Computed values

D022 VNi3; rVV10; lattice parameter a 3.547 Å; unit-cell edge length c 7.247 Å; vs measured: a = 3.54, c = 7.22 Å (D0_22)
Cu3Au-type PdAu3; PBE0; lattice parameter a 4.075 Å
alpha-NaFeO2-type KBiSe2; vdW-DF-cx; lattice parameter a 4.248 Å; unit-cell edge length c 22.964 Å; vs measured: a = 4.264, c = 23.029 Å (298 K, synchrotron powder diffraction)
antifluorite Li2S; PBE; lattice parameter a 5.709 Å; vs measured: a = 5.71 Å (fluorite, X-ray diffraction)
Pb4Ga4GeS12 (P-42_1c, tetragonal); LDA; lattice parameter a 12.513 Å; unit-cell edge length c 5.919 Å; vs measured: a = 12.673, c = 6.128 Å (293 K, diffraction)
orthorhombic FeSi2; vdW-DF2; lattice parameter a 10.126 Å; lattice parameter b 7.887 Å; unit-cell edge length c 7.978 Å; vs measured: a = 9.863, b = 7.791, c = 7.833 Å (diffraction, on the paper's own axes)
InNbO4 (P2/c); PBE+D3; lattice parameter a 4.870 Å; lattice parameter b 5.832 Å; unit-cell edge length c 5.171 Å; unit cell parameter beta 91.00 °; vs measured: a = 4.843, b = 5.771, c = 5.149 Å (powder X-ray diffraction at ambient conditions, on the paper's own axes)
chalcopyrite AgInSe2 (I-42d); PBE+D3; lattice parameter a 6.113 Å; unit-cell edge length c 11.879 Å; vs measured: a = 6.102, c = 11.69 Å (chalcopyrite, 298 K)
Tm2S3 (Ia-3); revTPSS; lattice parameter a 12.499 Å; vs measured: a = 12.449 Å (θ, Mn2O3 type)
D023 ZrAl3 (I4/mmm); HSE06; lattice parameter a 3.994 Å; unit-cell edge length c 17.276 Å; vs measured: a = 4.013, c = 17.32 Å (D0_23 type)
Cr2GaC (P6_3/mmc, hexagonal); HSE06; lattice parameter a 2.991 Å; unit-cell edge length c 12.890 Å; vs measured: a = 2.884, c = 12.605 Å (powder XRD)
Sr(OH)2 (Pnma); PBE; lattice parameter a 10.075 Å; lattice parameter b 3.963 Å; unit-cell edge length c 6.081 Å
CuB2O4 (I-42d); HSE06+D3; lattice parameter a 11.427 Å; unit-cell edge length c 5.594 Å; vs measured: a = 11.506, c = 5.644 Å (diffraction)
CsSbSe2 (P21/c); rev-vdW-DF2; lattice parameter a 7.610 Å; lattice parameter b 10.149 Å; unit-cell edge length c 7.512 Å; unit cell parameter beta 102.52 °
Ba2In2Se5 (Pbca); vdW-DF-cx; lattice parameter a 12.200 Å; lattice parameter b 13.579 Å; unit-cell edge length c 13.074 Å; vs measured: a = 12.225, b = 13.657, c = 13.182 Å (diffraction, on the paper's own axes)
SmCrO3 (Pnma); MS2; lattice parameter a 5.508 Å; lattice parameter b 7.628 Å; unit-cell edge length c 5.329 Å; vs measured: a = 3.812 Å (perovskite, cubic or pseudocubic perovskite cell, on the paper's own axes)
D03 Fe3Si; OFR2; lattice parameter a 5.541 Å; vs measured: a = 5.655 Å (BiF3 type (D03))
pyrite-type OsSe2; PBE0; lattice parameter a 5.941 Å; vs measured: a = 5.94 Å (C2 (pyrite type), diffraction)
orthorhombic CoP; RPBE; lattice parameter a 5.099 Å; lattice parameter b 3.288 Å; unit-cell edge length c 5.580 Å; vs measured: a = 5.6 Å (oP8, on the paper's own axes)
Ba2ZnSi2O7 (C2/c); HSE06+D3; lattice parameter a 8.371 Å; lattice parameter b 10.628 Å; unit-cell edge length c 8.391 Å; unit cell parameter beta 111.29 °
bixbyite Lu2O3; r²SCANh; lattice parameter a 10.355 Å; vs measured: a = 10.391 Å
Cs2ZnGe3Se8 (P212121); revPBE (remark: it relaxed far from the starting structure); lattice parameter a 7.852 Å; lattice parameter b 14.895 Å; unit-cell edge length c 18.285 Å; vs measured: a = 7.576, b = 12.619, c = 17.654 Å (293 K, diffraction, on the paper's own axes)
cubic ZrO2; LDA; lattice parameter a 5.026 Å; vs measured: a = 5.14 Å (cubic fluorite)
cubic Heusler Ni2MnGa; r²SCAN0; lattice parameter a 5.835 Å; vs measured: a = 5.82 Å (L2_1 Heusler, approximate, above martensitic transformation temperature, neutron diffraction)
LaB4 (P4/mbm); RPBE; lattice parameter a 7.354 Å; unit-cell edge length c 4.208 Å; vs measured: a = 7.324, c = 4.181 Å
B2 ScRu (Pm-3m, cubic); PBE; lattice parameter a 3.211 Å; vs measured: a = 3.203 Å (CsCl type)
Ba3Zr2S7 (P4_2/mnm, tetragonal); r²SCAN+D3; lattice parameter a 7.092 Å; unit-cell edge length c 25.341 Å; vs measured: a = 7.071, c = 25.418 Å (n=2 Ruddlesden-Popper, tetragonal, single crystal, 100 K, single-crystal X-ray diffraction)
HoN (Fm-3m); RPBE; lattice parameter a 4.913 Å; vs measured: a = 4.874 Å (NaCl type)
MAX-phase Ti2GaN; revTPSS; lattice parameter a 2.985 Å; unit-cell edge length c 13.256 Å; vs measured: a = 3.003 Å (hexagonal)
B2 TiNi (Pm-3m); r²SCAN; lattice parameter a 2.995 Å; vs measured: a = 3.015 Å
P-phase NaNbO3 (Pbcm); AM05; lattice parameter a 5.522 Å; lattice parameter b 5.589 Å; unit-cell edge length c 15.510 Å; vs measured: a = 3.915 Å (perovskite, on the paper's own axes)
NdGaO3 (Pnma); rev-vdW-DF2; lattice parameter a 5.571 Å; lattice parameter b 7.755 Å; unit-cell edge length c 5.444 Å; vs measured: a = 3.851 Å (perovskite, pseudocubic one-formula cell, on the paper's own axes)